HSE06 run on C5H4O4 (space group Cmcm, orthorhombic) finished: computed minimum direct energy gap = 6.20 eV, computed Eg^SOC = 6.20 eV
HSE06 run on Fr2TlBiI6 (space group Fm-3m, cubic) finished: computed minimum direct energy gap = 1.49 eV, computed Eg^SOC = 0.16 eV, computed minimum direct band gap with spin-orbit coupling = 0.16 eV
r2SCAN+rVV10 run on C13H11FO4 (space group P-1, triclinic) finished: computed minimum direct energy gap = 2.87 eV
HSE06 run on RbVSbI6 (space group P312, trigonal) finished: computed minimum direct energy gap = 2.84 eV, computed Eg^SOC = 2.50 eV
HSE06 run on BaCuTeO6 (space group P312, trigonal) finished: computed minimum direct energy gap = 1.74 eV, computed Eg^SOC = 1.61 eV
HSE06 run on K6O3Cl (space group P21/m) finished: computed minimum direct energy gap = 0.18 eV
HSE06 run on HoPtF7 (space group P2_1/c, monoclinic) (remark: 4f levels left out) finished: computed minimum direct energy gap = 4.62 eV, computed Eg^SOC = 4.43 eV, computed minimum direct band gap with spin-orbit coupling = 4.43 eV
HSE06 run on RbKAgBr3 (space group P2_1/m, monoclinic) finished: computed minimum direct energy gap = 3.78 eV, computed Eg^SOC = 3.69 eV
HSE06 run on Bi3Te2S (space group P-3m1) finished: computed minimum direct energy gap = 0.16 eV, computed Eg^SOC = 0.05 eV, computed minimum direct band gap with spin-orbit coupling = 0.05 eV
HSE06 run on AcO(OH) (space group P2_1, monoclinic) finished: computed minimum direct energy gap = 5.23 eV, computed Eg^SOC = 4.93 eV, computed minimum direct band gap with spin-orbit coupling = 5.19 eV
HSE06 run on Cu3Nb2O8 (space group P-1, triclinic) finished: computed minimum direct energy gap = 3.62 eV; vs measured: Cu3Nb2O8 (P-1): band gap 2.5 eV (film, 145 nm, 295 K, UV-vis absorption edge)
r2SCAN+rVV10 run on Ba2SrSnS4 (space group Imma) finished: computed minimum direct energy gap = 2.22 eV, computed Eg^SOC = 1.83 eV
HSE06 run on K2LiNpSe4 (space group P2/m, monoclinic) finished: computed minimum direct energy gap = 1.03 eV
HSE06 run on KFeBr3 (space group Pnma, orthorhombic) finished: computed minimum direct energy gap = 3.87 eV
r2SCAN+rVV10 run on AgHgCl (space group Pmn2_1, orthorhombic) finished: computed minimum direct energy gap = 0.62 eV, computed Eg^SOC = 0.21 eV
HSE06 run on defect pyrochlore RbFe2F6 finished: computed minimum direct energy gap = 1.49 eV
HSE06 run on CaCm2Te4 (space group P2/m) finished: computed minimum direct energy gap = 1.29 eV, computed Eg^SOC = 0.98 eV
r2SCAN+rVV10 run on CsCaIrCl6 (space group P312, trigonal) finished: computed minimum direct energy gap = 2.65 eV, computed Eg^SOC = 2.40 eV
r2SCAN+rVV10 run on Bi2Sn3S8 (space group C2/m, monoclinic) finished: computed minimum direct energy gap = 0.55 eV, computed Eg^SOC = 0.09 eV
HSE06 run on cubic K2NiFe(CN)6 finished: computed minimum direct energy gap = 5.27 eV
HSE06 run on Rb3Ba2RhO6 (space group C2/m) finished: computed minimum direct energy gap = 1.62 eV
HSE06 run on KHgPS4 (space group P2_1/m, monoclinic) finished: computed minimum direct energy gap = 2.47 eV, computed Eg^SOC = 2.36 eV, computed minimum direct band gap with spin-orbit coupling = 2.46 eV
HSE06 run on TlCeIn2Cl6 (space group R3, rhombohedral) finished: computed minimum direct energy gap = 4.27 eV
HSE06 run on Bi2CdZrO6 (space group R3, rhombohedral) finished: computed minimum direct energy gap = 4.33 eV, computed Eg^SOC = 3.66 eV, computed minimum direct band gap with spin-orbit coupling = 3.79 eV